Calculated properties

Compound & Symmetry & Case & Functional & Remark & Bulk modulus [GPa] & measured \\
\hline
zinc blende gallium monoarsenide & No. 216 & - & PBE & - & 60 & bulk modulus = 74.8 GPa (zincblende) \\
AlBiFe2O6 & R3 & - & MACE-MPA-0 (machine-learned potential) & - & 155 & - \\
AgCuHgI$_4$ & No. 16 & - & PET-MAD-S 1.6 (machine-learned potential) & - & 18 & - \\
InTe & P63/mmc & at 2 GPa & PBE+D4 & - & 37 & InTe (I4/mcm): bulk modulus = 28.7 GPa (high-pressure diffraction) \\
tetragonal La$_{6}$HgInC$_{2}$ & P4/mmm, tetragonal & - & SevenNet-0 (machine-learned potential) & - & 59 & - \\
CNbSiTi & No. 160 & - & SevenNet-l3i5 (machine-learned potential) & - & 157 & - \\
C$_2$HfSi & No. 160 & - & r2SCAN & doubtful: the cell is unstable against strain in DFT & 172 & - \\
Ge$_3$Si & No. 115 & - & PBE & - & 66 & - \\
HfSSe & P3m1 & - & rev-vdW-DF2 & - & 39 & - \\
InGaNAs & R3m & - & MACE-MPA-0 (machine-learned potential) & - & 73 & - \\
AsNb$_2$P & No. 8 & - & PET-OMat-S (machine-learned potential) & - & 173 & - \\
AsIn$_3$P$_2$ & No. 119 & - & MACE-MPA-0+D3(BJ) (machine-learned potential) & - & 68 & - \\
KSScTe & No. 160 & - & PBE & - & 39 & - \\
PbGe9 & R3m & - & MACE-MPA-0 (machine-learned potential) & - & 63 & - \\
AlB$_4$CdIr$_4$ & No. 12 & - & PET-MAD-S 1.6 (machine-learned potential) & - & 191 & - \\
AlCo$_8$Mo$_2$Ti & No. 156 & - & EAM (force field) & - & 152 & - \\